formula  symmetry  system  method  remark  formation enthalpy [eV/atom]  measured
ordered CdS0.25Se0.5Te0.25  No. 121  -  PBEsol+D3(BJ)  doubtful: it includes the strain energy of another functional's geometry  -0.46  -
In3SiCP2N  Pm  -  MACE-MPA-0 (machine-learned potential)  -  0.11  -
Au2GaSb2  No. 36  -  r2SCAN  -  -0.04  -
HfSn4Se10  No. 164  -  SevenNet-l3i5+D3(BJ) (machine-learned potential)  -  -0.57  -
In3Sc2P5  No. 166  -  PBEsol  -  -0.52  -
KSc2Cl6  No. 162  -  PET-OMat-S (machine-learned potential)  -  -2.23  -
Y6AgIn5  No. 65  -  WC  doubtful: it includes the strain energy of another functional's geometry  -0.52  -
La2Rh4FeSb3  P-4m2  -  r2SCAN  -  -0.84  -
C16H22Se8  P-1  -  r²SCAN+D3(BJ)  -  0.05  -
Zr4TiC4  No. 87  -  PET-OMAD-S (machine-learned potential)  -  -0.86  -
LaScAl2O6  No. 164  -  r2SCAN  -  -3.42  -
La2FeAlSe6  Fm-3m  -  r2SCAN  -  -1.17  -
Pd3Au2Al  Cmmm  -  r2SCAN  -  -0.47  -
MnFe2PtNi2  No. 12  -  PET-OMat-S (machine-learned potential)  -  -0.12  -
Ti2Fe3Al  No. 123  -  PBEsol  -  -0.45  -
Cd2SnPbP3Sb  No. 1  -  PBEsol  -  0.05  -
Pd2Ga  No. 140  -  PBEsol  -  -0.52  Pd2Ga (Pnma): formation enthalpy = -0.6675 eV/atom (powder, direct synthesis calorimetry)
Ba2Zn7Al  P-4m2  -  SevenNet-0 (machine-learned potential)  -  -0.24  -
TiMo2S6  No. 162  -  rev-vdW-DF2  -  -0.99  -
WAu4  No. 87  -  r2SCAN  -  0.45  -
NaRhS2  R3m  -  RPA@r²SCAN  -  -0.95  -
W2Ru5Ni  Amm2  -  MACE-MPA-0 (machine-learned potential)  -  -0.06  -
Ag2CdPbSSe3  Amm2  -  MACE-MPA-0 (machine-learned potential)  -  -0.24  -
Na5InF8  No. 166  started as C2/m  r2SCAN  -  -2.94  -